First-principles data

We ran v2-sregTM on Sc2Fe3Ir (R-3m) (spin-parallel state) and found that its density of electronic states g(E) within roughly 0.2 eV on either side of the Fermi level is 0.764 states/eV per atom, its DOS spin polarization near E_F is 10.10 % and its maximum spin magnetic moment on a single atom is 2.051 μ_B.
We ran DFT (PBEsol) on BaScAl2O6 (R-3) and found that its density of electronic states g(E) within roughly 0.2 eV on either side of the Fermi level is 0.898 states/eV per atom.
We ran hybrid DFT (HSE06) on TiMn2Te6 (P-3m1) and found that its density of electronic states g(E) within roughly 0.2 eV on either side of the Fermi level is 0.334 states/eV per atom, its DOS spin polarization near E_F is 65.07 % and its maximum spin magnetic moment on a single atom is 3.862 μ_B.
When CoPtPdSi3 (P4mm) (pressurized to 5 GPa) is calculated with AM05, the density of electronic states g(E) within roughly 0.2 eV on either side of the Fermi level is 0.496 states/eV per atom.
As measured, unstrained Ni (Fm-3m) has an ordered moment of 0.6 μB (for Ni, reduced to saturation at 0 K) and a magnetic anisotropy constant of -0.0057 MJ/m³ (298 K). When Ni (Fm-3m) (+1.5% biaxial strain in the (110) plane) is calculated with DFT (LDA), the density of electronic states g(E) within roughly 0.2 eV on either side of the Fermi level is 1.684 states/eV per atom, the average electron speed at the Fermi level is 2.812 10⁵ m/s, the DOS spin polarization near E_F is -78.88 %, the maximum spin magnetic moment on a single atom is 0.609 μ_B, the E_MCA (positive: easy axis, negative: easy plane) is 0.027 meV/atom and the magneto-crystalline anisotropy energy (MAE) per volume (positive values favour an easy axis) is 0.423 MJ/m³.
When Ti2Pd2Co2ZnAl (P-4m2) is calculated with hybrid DFT (HSE06), the density of electronic states g(E) within roughly 0.2 eV on either side of the Fermi level is 0.282 states/eV per atom.
When TaMnPd6 (P4/mmm) (pressurized to 5 GPa) is calculated with r2SCAN-L, the density of electronic states g(E) within roughly 0.2 eV on either side of the Fermi level is 0.270 states/eV per atom, the DOS spin polarization near E_F is 28.40 % and the maximum spin magnetic moment on a single atom is 4.066 μ_B.
We ran DFT (PBEsol) on PtRu8 (I4/mmm) (in the unit cell of PtNi8) and found that its density of electronic states g(E) within roughly 0.2 eV on either side of the Fermi level is 0.767 states/eV per atom.
We ran DFT (r2SCAN) on TaMo2B2 (P4/mbm) ((001) in-plane biaxial strain of +1.6%) and found that its density of electronic states g(E) within roughly 0.2 eV on either side of the Fermi level is 0.501 states/eV per atom and its mean in-plane normal stress in the tension-positive convention is 9.374 GPa.
When Hf2Pt2Co2ZnGa (P-4m2) (+2.25% uniaxial strain along [110], other dimensions held) is calculated with TM, the density of electronic states g(E) within roughly 0.2 eV on either side of the Fermi level is 0.279 states/eV per atom, the DOS spin polarization near E_F is 77.10 % and the maximum spin magnetic moment on a single atom is 1.393 μ_B.
We ran vdW-DF-C09 on La2Ir4GaSi3 (P-4m2) and found that its density of electronic states g(E) within roughly 0.2 eV on either side of the Fermi level is 0.606 states/eV per atom.
We ran HSE03 on TiGa3 (Pm-3m) and found that its density of electronic states g(E) within roughly 0.2 eV on either side of the Fermi level is 0.514 states/eV per atom and its average electron speed at the Fermi level is 5.908 10⁵ m/s.
When Ca2Pd3Ga (R-3m) is calculated with DFT (LDA), the density of electronic states g(E) within roughly 0.2 eV on either side of the Fermi level is 0.388 states/eV per atom.
When Co3CuInBi (P3m1) is calculated with DFT (r2SCAN), the density of electronic states g(E) within roughly 0.2 eV on either side of the Fermi level is 0.524 states/eV per atom, the DOS spin polarization near E_F is -44.45 % and the maximum spin magnetic moment on a single atom is 1.413 μ_B.
We ran DFT (PBEsol) on CaFeIrGe2 (I-4m2) ((100) biaxial strain, ε_∥ = +1.5%, ε_⊥ = 0) and found that its density of electronic states g(E) within roughly 0.2 eV on either side of the Fermi level is 0.724 states/eV per atom, its DOS spin polarization near E_F is -54.53 %, its maximum spin magnetic moment on a single atom is 0.964 μ_B, its energy difference ΔE with respect to the unstrained lattice is 6.140 meV/atom and its mean in-plane normal stress in the tension-positive convention is 3.721 GPa.
We ran hybrid DFT (HSE06) on MoPd3Si5 (P3m1) (in the unit cell of MoNi3Si5) and found that its density of electronic states g(E) within roughly 0.2 eV on either side of the Fermi level is 0.273 states/eV per atom.
We ran HLE17 on WSn2S6 (C2/m) (in the unit cell of WV2S6) and found that its density of electronic states g(E) within roughly 0.2 eV on either side of the Fermi level is 0.502 states/eV per atom.
When Ta5Mn4Fe (P4/mmm) is calculated with WC, the density of electronic states g(E) within roughly 0.2 eV on either side of the Fermi level is 0.415 states/eV per atom, the DOS spin polarization near E_F is 40.80 % and the maximum spin magnetic moment on a single atom is 0.903 μ_B.
We ran DFT (r2SCAN) on Cr2Co3Ir3 (Fmmm) (+1.5% axial strain in the [100] direction) (remark: doubtful) and found that its density of electronic states g(E) within roughly 0.2 eV on either side of the Fermi level is 0.746 states/eV per atom, its DOS spin polarization near E_F is -47.09 % and its maximum spin magnetic moment on a single atom is 2.732 μ_B.
We ran DFT (PBEsol) on BaCu2Ga2 (P4/nmm) and found that its density of electronic states g(E) within roughly 0.2 eV on either side of the Fermi level is 0.637 states/eV per atom.
When PtPd5As (P4/mmm) ((001) in-plane biaxial strain of +1.5%) is calculated with r2SCAN+rVV10, the density of electronic states g(E) within roughly 0.2 eV on either side of the Fermi level is 0.641 states/eV per atom.
When Ti4SnC2Se (P-6m2) is calculated with DFT (PBEsol), the density of electronic states g(E) within roughly 0.2 eV on either side of the Fermi level is 0.434 states/eV per atom.
We ran hybrid DFT (HSE06) on V3Ta2Al (P4/mmm) and found that its density of electronic states g(E) within roughly 0.2 eV on either side of the Fermi level is 0.719 states/eV per atom.
When CdSnBi2 (Fm-3m) (pressurized to 6 GPa) is calculated with LDA (VWN), the density of electronic states g(E) within roughly 0.2 eV on either side of the Fermi level is 0.564 states/eV per atom and the average electron speed at the Fermi level is 8.847 10⁵ m/s.
When Ru2Ni3Al3Si2 (Amm2) ((001) in-plane biaxial strain of +3%) is calculated with DFT (PBEsol), the density of electronic states g(E) within roughly 0.2 eV on either side of the Fermi level is 0.354 states/eV per atom, the energy difference ΔE with respect to the unstrained lattice is 24.03 meV/atom and the mean in-plane normal stress in the tension-positive convention is 10.04 GPa.
We ran DFT (r2SCAN) on ScHfIrCo (F-43m) (+2% biaxial strain in the (110) plane, other dimensions held) and found that its density of electronic states g(E) within roughly 0.2 eV on either side of the Fermi level is 0.316 states/eV per atom, its average electron speed at the Fermi level is 5.071 10⁵ m/s, its DOS spin polarization near E_F is 69.29 % and its maximum spin magnetic moment on a single atom is 1.490 μ_B.
We ran OFR2 on Ir3Co (I4/mmm) (-1% axial strain in the [001] direction) and found that its density of electronic states g(E) within roughly 0.2 eV on either side of the Fermi level is 1.112 states/eV per atom, its average electron speed at the Fermi level is 4.334 10⁵ m/s, its DOS spin polarization near E_F is 1.69 % and its maximum spin magnetic moment on a single atom is 1.397 μ_B.
When Pd3InSn3Bi (Pmm2) (at 4.5 GPa) is calculated with DFT (PBEsol), the density of electronic states g(E) within roughly 0.2 eV on either side of the Fermi level is 0.403 states/eV per atom.
We ran DFT (LDA) on TiMo3 (Fm-3m) ((111) in-plane biaxial strain of +1%) and found that its density of electronic states g(E) within roughly 0.2 eV on either side of the Fermi level is 0.814 states/eV per atom and its average electron speed at the Fermi level is 5.554 10⁵ m/s.
We ran r2SCAN+rVV10 on NbV2S5Se (P3m1) and found that its density of electronic states g(E) within roughly 0.2 eV on either side of the Fermi level is 0.488 states/eV per atom, its DOS spin polarization near E_F is 63.12 % and its maximum spin magnetic moment on a single atom is 1.241 μ_B.
We ran DFT (PBEsol) on AuCu4Ag2In2 (C2/m) and found that its density of electronic states g(E) within roughly 0.2 eV on either side of the Fermi level is 0.270 states/eV per atom.
We ran v2-sregTM on IrCu2Al4 (Cmmm) and found that its density of electronic states g(E) within roughly 0.2 eV on either side of the Fermi level is 0.246 states/eV per atom.